Simulation summary

Crystal & Space group & Case & observed & Method & Result \\
\hline
orthorhombic Li₂CdSnS₄ & Pmn2₁ & (010) plane strained biaxially by +3% & Li2CdSnS4 (Pmn21): a = 7.955, b = 6.968, c = 6.489 Å (single crystal, 295 K, single-crystal X-ray diffraction, on the paper's own axes) & r²SCAN & lattice constant a 8.246 Å; length of lattice vector b 6.785 Å; unit-cell edge length c 6.727 Å; ρ_calc 3.293 g/cc; average nearest-neighbour interatomic distance 2.442 Å; shortest Li–X distance (X in the first shell) 2.451 Å \\
trigonal TiMoAlC & P3̄m1 & pressure: 6 GPa & - & GGA-PBEsol & lattice constant a 2.984 Å; unit-cell edge length c 13.32 Å; ρ_calc 5.907 g/cc; average nearest-neighbour interatomic distance 2.242 Å; shortest Ti–X distance (X in the first shell) 2.070 Å; longest Ti–neighbour distance in the first coordination sphere 2.070 Å \\
orthorhombic CaAl₂HfO₆ & Imm2 & - & - & GGA-PBEsol & lattice constant a 5.209 Å; length of lattice vector b 7.395 Å; unit-cell edge length c 5.129 Å; ρ_calc 6.194 g/cc; average nearest-neighbour interatomic distance 1.933 Å \\
Pb2BiNbO6 & Pmm2 & - & - & LDA & lattice constant a 3.875 Å; length of lattice vector b 7.844 Å; unit-cell edge length c 5.290 Å; ρ_calc 8.389 g/cc; average nearest-neighbour interatomic distance 2.067 Å \\
HfTiS4 & P2/m & at 4 GPa & - & PBE+D3(BJ) & lattice constant a 5.383 Å; length of lattice vector b 3.434 Å; unit-cell edge length c 5.939 Å; ρ_calc 5.364 g/cc; average nearest-neighbour interatomic distance 2.427 Å; shortest Ti–X distance (X in the first shell) 2.412 Å \\
MgCd2Zn3O6 & Cm & -3% uniaxial strain along [001] & - & GGA-PBEsol & lattice constant a 12.53 Å; length of lattice vector b 3.365 Å; unit-cell edge length c 7.745 Å; ρ_calc 5.700 g/cc; average nearest-neighbour interatomic distance 2.002 Å; shortest Cd–X distance (X in the first shell) 2.150 Å \\
trigonal LiHgB₂C₂ & P3̄m1 & pressure: 2 GPa & - & PBE+D3(BJ) & lattice constant a 2.747 Å; unit-cell edge length c 9.181 Å; ρ_calc 7.006 g/cc; average nearest-neighbour interatomic distance 1.900 Å; shortest Hg–X distance (X in the first shell) 2.747 Å; longest Hg–neighbour distance in the first coordination sphere 2.747 Å \\
orthorhombic HfVO₄ & Cmmm & [001] axis strained uniaxially by -0.5% & - & GGA-PBE & lattice constant a 6.590 Å; length of lattice vector b 6.668 Å; unit-cell edge length c 3.105 Å; ρ_calc 7.143 g/cc; average nearest-neighbour interatomic distance 1.970 Å; shortest Hf–X distance (X in the first shell) 2.067 Å \\